Simulation summary

DFT-HSE06 predicts that ZnCl2 (R-3m) has a calculated VBM–CBM gap of 5.49 eV.
DFT-PBE gives In2AlPAs2 (Cm) (at 8 GPa) an a of 13.43 Å, a lattice constant b of 4.063 Å, a cell length c of 5.744 Å, a crystallographic density D$_{x}$ of 5.120 g/cc, a mean NN distance of 2.399 Å and a shortest Al nearest-neighbour distance of 2.301 Å.
DFT-r2SCAN gives monoclinic NaMn$_{2}$PbF$_{9}$ (No. 15) a calculated lowest unoccupied minus highest occupied band energy on the Brillouin-zone sampling grid (can exceed the band gap, 0 if smaller than 0.1 eV) of 0.39 eV.
DFT (LDA) predicts that hexagonal In$_{2}$Bi (No. 191) (remark: doubtful) has a N(E) within ~0.2 eV of E$_{F}$ of 0.431 states/eV per atom.
DFT (LDA) gives Si (C2/m) a G$_{Hill}$ of 56.39 GPa, an isotropic Young's modulus in the Voigt–Reuss–Hill (VRH) scheme of 139.4 GPa, a Hill-averaged Poisson ratio of 0.236, a Vickers hardness (empirical model) of 8.515 GPa and a polycrystalline longitudinal elastic wave velocity v$_{l}$ of 8.434 km s⁻¹. In experiments on Si (Fd-3m), the shear modulus is 65.97 GPa (298 K), the Young's modulus is 179 GPa (single crystal, 298 K, whisker) and the longitudinal speed of sound is 9.1 km/s. In experiments on Si (cubic, Fd-3m), the Knoop hardness is 1150 kgf/mm² (298 K). In experiments on Si (diamond cubic, Fd-3m), the Poisson's ratio is 0.28 (300 K, (100) orientation).
r²SCAN+D3(BJ) predicts that AlB3N2P2 (P3m1) (-2.4% biaxial strain in the (0001) plane) (remark: doubtful) has a strain energy per atom of 25.78 meV per atom.
HSE06@PBE predicts that cubic Na$_{3}$CaBiSe$_{4}$ (No. 215) has a calculated VBM–CBM gap of 2.51 eV.
DFT-PBE gives monoclinic Pt$_{2}$Ni$_{2}$SiGe$_{3}$ (No. 6) a N(E) within ~0.2 eV of E$_{F}$ of 0.346 states/eV per atom.
PBE+SOC predicts that rhombohedral MgGePBi (No. 160) (-0.8% uniaxial strain along [1-100]) has a calculated VBM–CBM gap of 0.00 eV.
PET-MAD-S 1.6 (machine-learned potential) predicts that monoclinic GaAlAs$_{2}$ (No. 8) has a volume per atom of 22.9 Å³ per atom.
rev-vdW-DF2 gives MgSc (Pm-3m) a calculated VBM–CBM gap of 0.00 eV.
DFT-PBE predicts that trigonal HfW$_{2}$N$_{3}$ (No. 164) (at 8 GPa) has a volume strain ε$_{V}$ of -2.358 %.
DFT-PBE gives orthorhombic BaCaAsI (No. 25) (on the lattice of BaCaPI) an electron effective mass of 0.32 m_0.
MACE-MPA-0 (machine-learned potential) predicts that cubic Li$_{3}$Ag (No. 225) (+0.8% biaxial strain in the (001) plane) has a volume per atom of 17.2 Å³ per atom.
DFT-PBEsol predicts that tetragonal perovskite PTO (+2.4% biaxial strain in the (001) plane, other dimensions held) has a lowest optical-branch frequency at the BZ center (negative for an imaginary mode) of 76.81 1/cm, an ε$_{∞}$ (isotropic average) of 6.982, a n$_{avg}$ (long-wavelength limit, mean over directions) of 2.642 and a birefringence Δn (n$_{e}$ − n$_{o}$) of -0.100. In experiments on unstrained PbTiO3 (P4mm), the electronic permittivity is 7 (300 K). In experiments on unstrained PbTiO3 (tetragonal, P4mm), the refractive index is 2.75 (at 589 nm).
DFT-PBEsol predicts that rhombohedral chromium(III) telluride (Cr$_{2}$Te$_{3}$) (No. 148) (+1% biaxial strain in the (11-20) plane) has a volume per atom of 24.0 Å³ per atom. Experimentally, unstrained Cr2Te3 (P-31c) has a volume of 24.27 Å³/atom (diffraction).
TPSS predicts that monoclinic Li$_{3}$Ni$_{4}$NbO$_{8}$ (No. 12) (no spin) (remark: doubtful: it includes the strain energy of another functional's geometry) has a relative energy E$_{rel}$ (FM-initialized state taken as zero) of 200.3 meV per Ni atom.
WC predicts that monoclinic TiPt$_{3}$Si$_{4}$ (No. 6) has a N(E) within ~0.2 eV of E$_{F}$ of 0.559 states/eV per atom.
DFT-PBEsol gives HfZrTiN3 (P3m1) (-1.2% biaxial strain in the (0001) plane) a N(E) within ~0.2 eV of E$_{F}$ of 0.333 states/eV per atom, a strain energy per atom of 4.662 meV per atom and an average in-plane stress (tensile positive) of -5.790 GPa.
GFN1-xTB (tight binding) predicts that monoclinic W$_{2}$S$_{3}$Se (No. 10) (remark: doubtful: it relaxed to a cell whose proportions differ from the given one's by over 8%) has a calculated VBM–CBM gap of 1.62 eV.
DFT-r2SCAN gives monoclinic Rb$_{2}$Fe$_{3}$O$_{4}$ (No. 15) a magnetic moment of 0.00 Bohr magnetons per atom.
MACE-MPA-0 (machine-learned potential) predicts that CaHgZn2S4 (P3m1) has a volume per atom of 24.5 Å³ per atom.
DFT-PBEsol predicts that cubic CuCd$_{3}$ (No. 221) has a crystallographic density D$_{x}$ of 9.351 g/cc, a mean NN distance of 2.930 Å, an a of 4.144 Å and a mean distance d$_{avg}$ of the 12 nearest atoms from the Cu site of 2.930 Å.
MACE-MPA-0 (machine-learned potential) gives HfZr2Ti3N6 (Cm) (+3% biaxial strain in the (001) plane, other dimensions held) a strain energy per atom of 34.14 meV per atom and an average in-plane stress (tensile positive) of 15.60 GPa.
WC gives ThCr2Si2-type Ba122 (+2.4% biaxial strain in the (001) plane) a N(E) within ~0.2 eV of E$_{F}$ of 0.560 states/eV per atom.
TPSS gives trigonal Ti$_{2}$Si$_{3}$C$_{5}$ (No. 156) a calculated direct gap E$_{g}$,dir of 1.167 eV.
DFT-PBE gives monoclinic KSbSe$_{2}$ (No. 13) a shortest Sb nearest-neighbour distance of 2.602 Å and a d$_{max}$ from Sb to its first coordination shell of 2.947 Å.
DFT-PBE gives orthorhombic GeSi$_{3}$O$_{8}$ (No. 47) (-0.5% uniaxial strain along [001]) a calculated direct gap E$_{g}$,dir of 3.997 eV.
DFT-PBEsol gives an atomically thin sheet of molybdenum(VI) oxide (MoO$_{3}$) (+0.5% biaxial strain in its plane) a strain energy per atom of 0.272 meV per atom and an average in-plane stress σ$_{2D}$ (+ tensile, − compressive) of 0.849 N/m.
SCAN predicts that monoclinic Sr$_{2}$PbSnO$_{6}$ (No. 12) (+4.5% biaxial strain in the (001) plane) has a calculated direct gap E$_{g}$,dir of 0.943 eV.
BLYP gives an atomically thin sheet of Mo$_{2}$S$_{3}$Se (+2.4% biaxial strain in its plane) (remark: doubtful) an ionization potential (IP) of 5.59 eV.
DFT-r2SCAN gives Ga2ScN3 (P63mc) (remark: doubtful: it includes the strain energy of another functional's geometry) a formation energy per atom of -1.00 eV atom⁻¹.